Simulation summary

Mg3STe2 [P-3m1], +2% biaxial strain in the (10-10) plane / PBEsol / lowest optical phonon frequency at Γ (imaginary shown as negative) 60.06 cm⁻¹
wurtzite GaP / r2SCAN / mean atomic volume 20 Å³/atom; vs expt.: GaP (F-43m): volume 20.24 Å³/atom (diffraction)
tetragonal InPd2Pt [P4/mmm] / r2SCAN / electronic density of states near the Fermi level (within about 0.2 eV) 0.741 states/eV per atom / ⟨v_F⟩ 3.874 10⁵ m/s / VRH shear modulus G 53.25 GPa / VRH-averaged elastic modulus E 145.4 GPa / elastic tensor component C11 223.7 GPa / elastic tensor component C12 156.8 GPa
cubic CdScLaMg [F-43m] / r2SCAN / lattice constant a 7.535 Å / crystal density 4.978 g/cc / average distance from each atom to its closest neighbor 3.263 Å
Cs2MoO2S2 [C2/c], -1.2% biaxial strain in the (001) plane / vdW-DF / strain energy E_s 1.076 meV atom⁻¹ / average in-plane stress (σ_xx + σ_yy)/2 (tensile > 0) -0.493 GPa
tetragonal In2AgAsS2 [I-4m2] / evGW0@r²SCAN / calculated direct gap E_g,dir 0.616 eV
tetragonal Zn4Nb3Hf [I4/mmm] / vdW-DF-cx / mean atomic volume 16 Å³/atom
trigonal Rh2SrSb2 [P3221] / LDA / electronic density of states near the Fermi level (within about 0.4 eV) 0.337 states/eV per atom
monoclinic SnPbS3 [C2/m] / HSEsol / electron band mass 0.31 m₀
monoclinic InTl2Rb3O6 [C2/m] / TASK / electron band mass 0.40 m₀
tetragonal Cd2RuTa3 [P4/mmm] / PET-OMat-S (machine-learned potential) / mean atomic volume 18 Å³/atom
LaAuAs [I41md] / SevenNet-l3i5 (machine-learned potential) / formation enthalpy -1.0 eV atom⁻¹
monoclinic NiSr2BaO4 [C2/c] / rigid-ion Morse (force field) (remark: without LO-TO splitting) / highest phonon wavenumber at q = 0 (without LO–TO splitting) 659 cm⁻¹
tetragonal Zn2MgBeS4 [P-42m] / BEEF-vdW / electron band mass 0.24 m₀
Y2VSbO8 [I-4m2] / PBEsol / elastic tensor component C13 89.07 GPa / elastic tensor component C33 290.0 GPa / elastic tensor component C44 44.15 GPa / ν_H 0.338 / polycrystalline longitudinal elastic wave velocity v_l 6.441 km s⁻¹ / polycrystalline transverse sound velocity 3.188 km s⁻¹
tetragonal BiY2O2 [I4/mmm], -1.2% biaxial strain in the (100) plane / SevenNet-l3i5 (machine-learned potential) (remark: without LO-TO splitting) / highest phonon wavenumber at q = 0 (without LO–TO splitting) 499 cm⁻¹